Simulation summary

Within r2SCAN meta-GGA, TiPtSi(101) surface (Pnma, no. 62) is found to have a work function Φ of 4.14 eV.
Within r²SCAN+rVV10, CoAs2O6 (P-31m, no. 162) is found to have an incompressibility of 179 GPa.
HgBi2 (P-3m1, no. 164) was studied in r²SCAN+rVV10, where its theoretical density equals 10.68 g/cm3, its energy above the lowest-energy combination of other phases equals 59 meV atom⁻¹, its cohesive energy (E_coh) equals 1.89 eV atom⁻¹ and its DOS at the Fermi level equals 0.28 per eV per atom.
Ag2HgSnSeS3 (Cm, no. 8) was studied in HSE06 hybrid DFT, where its calculated direct gap E_g^dir equals 0.78 eV and its calculated SOC-corrected band gap equals 0.77 eV.
Within HSE06 hybrid DFT, Ag2HgGeTe4 (I-4, no. 82) is found to have a calculated direct gap E_g^dir of 0.55 eV and a calculated SOC-corrected band gap of 0.28 eV.
Within r2SCAN meta-GGA, LaAuCd (P-62m, no. 189) is found to have a mean atomic volume of 25.2 A^3/atom. In the lab, it shows a volume of 24.74 Å³/atom (diffraction).
Within r²SCAN+rVV10, ScPdSi (Pnma, no. 62) is found to have a modulus of elasticity in shear of 53 GPa and a Young modulus of 141 GPa.
Hf2Sn (I4/mcm, no. 140) was studied in r2SCAN meta-GGA, where its incompressibility equals 122 GPa.
The (100) surface of rock-salt ZrC (Fm-3m) (slab: large) was studied in RPBE, where its RPBE adsorption energy of H equals -0.47 eV.
CoNiPt2 (P4/mmm, no. 123) was studied in r2SCAN meta-GGA, where its modulus of elasticity in shear equals 104 GPa and its Young modulus equals 271 GPa.
Within r2SCAN meta-GGA, a neutral missing C atom in HfZr2Al4C6 (R-3m, no. 166) is found to have a vacancy-induced change in total magnetic moment of 0.00 μ_B.
HgZnSn2As4 (I-4, no. 82) was studied in r²SCAN+rVV10, where its calculated energy gap equals 0.00 eV.
half-Heusler ScNiSb was studied in r2SCAN meta-GGA, where its ionisation energy of a hydrogen-like donor equals 34.5 meV, its orbit radius of a donor electron in the hydrogenic model equals 9.6 Å and its static relative permittivity ε_r screening a point charge equals 20.7.
Within r2SCAN meta-GGA, Ag4TeSe5(231) surface (I4/m, no. 87) is found to have a surface energy γ of 0.37 J m⁻².
Within r2SCAN meta-GGA, the (010) surface of Sc3As2Se (Immm) is found to have a surface energy γ of 0.67 J m⁻².
Within HSE06+D3, strontium hexafluoroarsenate (Sr(AsF6)2) (P-4m2, no. 115) is found to have a mean atomic volume of 15.2 A^3/atom.
SmAuPb (P63mc, no. 186) was studied in r2SCAN meta-GGA (remark: 4f levels left out), where its calculated energy gap equals 0.00 eV.
CaV3O5 (P21/m, no. 11) was studied in r²SCAN+U, where its largest local moment equals 2.00 μ_B, its magnetisation μ_0M equals 0.00 T and its energy change from FM to the most stable non-FM ordering equals -109 meV per magnetic atom.
Within r2SCAN meta-GGA, Sr2OI2 (Ibam) (anion: I) is found to have a hydrolysis energy (forming HI) of 0.52 eV per H₂O.
gallium germanium telluride (GaGeTe) (R-3m, no. 166) was studied in HSE06 hybrid DFT, where its calculated direct gap E_g^dir equals 0.91 eV and its calculated SOC-corrected band gap equals 0.82 eV.
Within r²SCAN+U, ZnMnSnO4 (P4122, no. 91) is found to have a ΔE_f of -1.91 eV atom⁻¹.
Within r2SCAN meta-GGA, Ti3PbC2 (P63/mmc, no. 194) is found to have a magnetic moment of 0.00 μ_B/atom.
Within r²SCAN+rVV10, Y2AsO(0001) surface (R-3m, no. 166) is found to have a surface energy γ of 0.83 J m⁻².
The (211) surface of ZrTiIr (Imma) was studied in r2SCAN meta-GGA, where its work function Φ equals 4.00 eV.